Calculated properties

Formula & Space group & Case & Theory & Remark & Result & experimental value \\
\hline
orthorhombic cobalt nickel silicide (Co$_2$NiSi$_6$) & Fmmm & - & PBE & - & density of states within about 0.4 eV of the Fermi level 0.278 states/eV per atom & - \\
monoclinic cadmium tin oxide (CdSn$_3$O$_4$) & Cm & - & HSE06@PBE & - & theoretical band gap 1.3 eV & - \\
rhombohedral lithium tantalum niobium oxide (Li$_2$TaNbO$_6$) & R$\bar{3}$ & +2% biaxial strain in the (0001) plane & PBEsol & - & hole mass (harmonic mean over directions) 1.897 m_e & - \\
trigonal platinum tin vanadium selenide (PtSnV$_2$Se$_8$) & P3m1 & -1% biaxial strain in the (0001) plane & rev-vdW-DF2 & - & strain normal to the (0001) plane 1.093 % & - \\
bismuth telluride (Bi$_2$Te$_3$) & - & sheet & HSE06 & - & theoretical smallest direct gap 1.722 eV & - \\
tetragonal rutile VO$_2$ & - & - & MACE-MPA-0 (machine-learned potential) & - & volume 10 Å³ per atom & volume = 9.77 Å³/atom (diffraction) \\
magnesium beryllium chloride (MgBeCl$_4$) & - & sheet & PBE & - & ionization potential 8.0 eV & - \\
cubic BaZrO$_3$ & Pm$\bar{3}$m & +2% biaxial strain in the (110) plane & PBEsol & - & mean electronic relative permittivity 4.952; long-wavelength refractive index (mean over directions) 2.225 & unstrained BaZrO3 (Pm-3m): electronic permittivity = 4 \\
hexagonal BN & - & at 3 GPa & rev-vdW-DF2 & - & volume 8 Å³ per atom & BN (P63/mmc) at ambient pressure: volume = 9.04 Å³/atom (diffraction) \\
Al8Se5S3 & Pm & - & PBE+D3(BJ) & - & theoretical smallest direct gap 1.197 eV & - \\
rhombohedral ordered Sn$_{0.5}$Ge$_{0.25}$Si$_{0.25}$ & R3m & -1.2% uniaxial strain along [11-20] & PBE & - & mean transverse strain 0.333 % & - \\
cubic magnesium osmium hydride (Mg$_2$OsH$_6$) & Fm$\bar{3}$m & +1% biaxial strain in the (111) plane & r2SCAN & - & theoretical band gap 3.7 eV & - \\
Ruddlesden–Popper Li$_2$SrNb$_2$O$_7$ & Cmcm & - & optB88-vdW & - & theoretical smallest direct gap 1.835 eV & - \\
hexagonal tantalum tungsten sulfide (TaWS$_4$) & P$\bar{6}$m2 & +3% biaxial strain in the (0001) plane & PBE+D3(BJ) & - & density of states within about 0.2 eV of the Fermi level 0.406 states/eV per atom; energy relative to the unstrained cell 26.83 meV/atom; mean in-plane stress, positive in tension 7.655 GPa & - \\
trigonal Hg$_4$Zn$_4$S$_7$Se & P3m1 & - & r2SCAN+D3(BJ) & - & mean electron effective mass 0.10 electron masses & - \\
LaYO3 & P-3m1 & - & LDA & - & lattice constant a 3.752 Å; lattice constant c 11.67 Å; density 6.442 g/cm³; mean distance to the nearest neighbour 2.313 Å; shortest distance from La to its first shell of neighbours 2.281 Å; longest distance from La to its first shell of neighbours 2.633 Å & - \\
trigonal MgGeZnO$_3$ & P3m1 & - & PBEsol & - & hole mass (harmonic mean over directions) 1.780 m_e & - \\
cubic CrGa$_4$ intermetallic & Im$\bar{3}$m & - & PBE & - & volume 18 Å³ per atom & - \\
tetragonal scandium cobalt oxide (ScCoO$_3$) & P4mm & at 3 GPa & PBEsol & doubtful & spin polarisation near the Fermi level -29.54 % & - \\
SrCaRu2O6 & Amm2 & -0.8% uniaxial strain along [001] & MACE-MPA-0 (machine-learned potential) & - & volume 12 Å³ per atom & - \\
monoclinic sodium cobalt tin oxide (Na$_2$CoSnO$_4$) & C2/m & +2% biaxial strain in the (001) plane & r2SCAN & - & volume 12 Å³ per atom & - \\
NbMoS2Se2 & - & sheet & PET-OMat-S (machine-learned potential) & - & formation energy -0.9 eV per atom & - \\
rhombohedral TaWNi$_3$Cu intermetallic & R3m & - & PBEsol & - & theoretical band gap 0.0 eV & - \\
tetragonal zirconium tungsten oxide (ZrWO$_5$) & I4mm & - & HSE06@PBE & - & theoretical band gap 3.2 eV & - \\